DFT results

formula & symmetry & system & theory & remark & calculated band gap [eV] & measured \\
\hline
monoclinic CuNOF₄ & C2/m & - & HSE06 hybrid DFT & - & 3.54 & - \\
triclinic PrBO₃ & P1̄ & - & HSE06 hybrid DFT & 4f levels left out & 6.71 & - \\
cubic Li₄In₃AlGe₄ & P4̄3m & - & r²SCAN+rVV10 & - & 0.48 & - \\
Ga4Te3Se3 & P1 & - & HSE06 hybrid DFT & - & 2.00 & - \\
rhombohedral Li₂Mg₂SiTe & R3̄m & - & HSE06 hybrid DFT & - & 1.09 & - \\
NaVO3 & R-3 & - & r²SCAN+rVV10 & - & 2.97 & NaVO3 (C2/c): band gap 3.1 eV (powder, 295 K, diffuse reflectance) \\
Mo2CrSi2B6P12 & C2 & - & HSE06 hybrid DFT & - & 0.35 & - \\
corundum-type Mg₄Ta₂O₉ & P3̄c1 & - & HSE06 hybrid DFT & - & 5.97 & - \\
rhombohedral SiC & R3̄ & - & GW (G₀W₀@r²SCAN) & - & 4.27 & SiC (4H, P63mc): band gap 3.23 eV (approximate) \\
monoclinic Pt(SO₄)₂ & C2/m & - & r²SCAN+rVV10 & - & 2.24 & - \\
GaOCl & Pca21 & - & HSE06+D3 & - & 4.37 & - \\
tetragonal Pb₄SnSe₅ & I4/m & - & HSE06 hybrid DFT & without spin-orbit coupling & 0.41 & - \\
rhombohedral perovskite KNbO₃ & - & - & DD-RSH-CAM with spin-orbit coupling & - & 4.61 & - \\
trigonal AgScSe₂ & P3̄m1 & - & HSE06 hybrid DFT & - & 1.52 & - \\
cubic BeAl₂S₄ & Fd3̄m & - & HSE06 hybrid DFT & - & 3.17 & - \\
monoclinic KMgAlAs₂ & P2₁/c & - & HSE06 hybrid DFT & - & 2.23 & - \\
CdGa4ON4 & R3m & no spin & r2SCAN meta-GGA & - & 1.61 & - \\
AgGaSnSiP4 & I-4 & - & HSE06 hybrid DFT & - & 1.03 & - \\
rhombohedral Mg₂Be₂TiN₄ & R3̄m & - & HSE06 hybrid DFT & - & 1.74 & - \\
tetragonal BaC₂ & I4/mmm & - & r2SCAN meta-GGA & - & 1.93 & - \\
monoclinic Zn₃N₂ & C2/m & - & HSE06 hybrid DFT & - & 0.47 & Zn3N2 (cubic anti-bixbyite, Ia-3): band gap 1.2 eV (film, optical transmittance and reflectance) \\
cubic Lu₂ZnS₄ & Fd3̄m & - & DD-RSH-CAM with spin-orbit coupling & - & 2.12 & Lu2ZnS4 (olivine type, Pnma): band gap 3.7 eV \\
monoclinic ordered GeSe₀.₅S₀.₅ & P2₁/m & - & TASK & - & 1.57 & GeSe0.5S0.5 (alloy, Pnma): band gap 1.28 eV (optical absorption) \\
monoclinic As₂Se₃ & C2 & - & r²SCAN+rVV10 & - & 0.89 & As2Se3 (amorphous): optical gap 1.76 eV (298 K, Tauc gap) \\